Calculated properties

At the PBEsol level, D019 WIr3 (P63/mmc) shows a resistivity from phonons at 300 K (in the basal plane) of 17.58 μΩ cm, a resistivity from phonons at 300 K (along c) of 14.18 μΩ cm, an electron-phonon coupling constant λ of 0.364 and an electrons' mean free path at 300 K of 7.280 nm. According to PBEsol, ordered Mg0.25Zn0.75O (Pmmm) has a lowest optical phonon at the zone centre (negative if imaginary) of 130.9 cm⁻¹, a mean lattice thermal conductivity at 300 K of 10.18 W/(m K) and a mean lattice thermal conductivity at 300 K with a single isotope of each element of 10.29 W/(m K). According to PET-OMAD-S (machine-learned potential), CaIn2As2 (calcium indium arsenide) (R-3m) has a shear modulus (Hill average) of 28.40 GPa, a Young's modulus (Hill average) of 71.38 GPa, an elastic constant C11 of 96.21 GPa, an elastic constant C12 of 25.02 GPa, an elastic constant C13 of 27.70 GPa and an elastic constant C33 of 87.16 GPa. At the RS-DDH level, Sr2CaPbTe4 (strontium calcium lead telluride) (P2/m) shows a calculated smallest direct gap of 2.943 eV. At the r2SCAN level, ordered Sn0.5Ge0.5S0.25Se0.75 (R3m) shows a lowest optical phonon at the zone centre (negative if imaginary) of 38.39 cm⁻¹. At the r2SCAN level, Ni2AuCd intermetallic (P4/mmm) shows a density of states within about 0.2 eV of the Fermi level of 0.988 states/eV per atom and a mean Fermi velocity of 2.898 10⁵ m/s. At the MACE-MPA-0 (machine-learned potential) level, Cs3TeO4Cl (P-43m) shows a longitudinal speed of sound in a polycrystal of 2.360 km/s, a transverse speed of sound in a polycrystal of 1.307 km/s and an elastic Debye temperature of 138.6 K. According to PBEsol, Al4N3P (P-43m) (+0.75% (001) biaxial strain) has an energy relative to the unstrained cell of 0.837 meV/atom and a mean in-plane stress, positive in tension of 1.527 GPa. According to PET-MAD-S 1.6 (machine-learned potential), beta-HfMo2O8 (C2/c) has a lowest optical phonon at the zone centre (negative if imaginary) of 67.54 cm⁻¹. At the HSE06 level, MgCd3Zn2Se6 (P3m1) shows an electron effective mass of 0.14 electron masses. At the DD-r²SCANH level, Sn6SiO8 (F-43m) shows a calculated smallest direct gap of 3.079 eV and a median energy of the optical transitions of 6.482 eV. According to r2SCAN, Hg2MgTe3 (mercury magnesium telluride) (Imm2) (remark: without LO-TO splitting) has a highest zone-center phonon of 245 cm⁻¹. Experimentally, unstrained RuSi (P213) has a band gap of 0.26 eV (electrical transport). At the HSE06 level, FeSi-type ruthenium monosilicide (under uniaxial strain of +1% in the [110] direction, other dimensions fixed) shows a calculated band gap of 0.7 eV. At the PBEsol+DMFT level, PdSnF6 (palladium tin fluoride) (R-3) (+0.75% (0001) biaxial strain) shows a largest lasting moment of a d shell in the paramagnet of 1.848 μB and a largest instantaneous moment of a d shell of 1.886 μB. According to PBEsol, ordered W0.625Mo0.375 (Pm) has a phonon-limited resistivity at 300 K of 16 μΩ cm. At the HSE06+D3(BJ) level, N4S5 (P21) shows a calculated smallest direct gap of 1.745 eV. At the r²SCAN+SOC level, Ru3AuAl4 intermetallic (Pmmm) shows a density of states within about 0.2 eV of the Fermi level of 0.201 states/eV per atom. At the r2SCAN level, La3FeIn intermetallic (P4mm) shows a density of 6.677 g/cm³, a lattice constant a of 5.293 Å, a lattice constant c of 5.215 Å and a mean distance from the In site to its 12 nearest neighbours of 3.725 Å. According to HSE06, Bi2Ge2O7 (C2/m) (pressure: 12 GPa) has a calculated smallest direct gap of 3.416 eV. At the PBEsol level, MgO5Si2 (Cmcm) (remark: without LO-TO splitting) shows a highest zone-center phonon of 900 cm⁻¹. According to r2SCAN, Au3AlGa2O6 (C2/m) has a lowest optical phonon at the zone centre (negative if imaginary) of 103.2 cm⁻¹. At the PBEsol level, Ag2ScInS4 (silver scandium indium sulfide) (I-4) (remark: without LO-TO splitting) shows a highest zone-center phonon of 348 cm⁻¹. At the OFR2 level, Fe2GaC (iron gallium carbide) (C2/m) (remark: not the ground state) shows a density of states within about 0.2 eV of the Fermi level of 0.536 states/eV per atom, a mean Fermi velocity of 2.486 10⁵ m/s, a spin polarisation near the Fermi level of -3.69 % and a largest spin moment on one atom of 1.220 μB. According to LDA, TaPt3Zn2 intermetallic (P4/mmm) has a density of states within about 0.2 eV of the Fermi level of 0.362 states/eV per atom.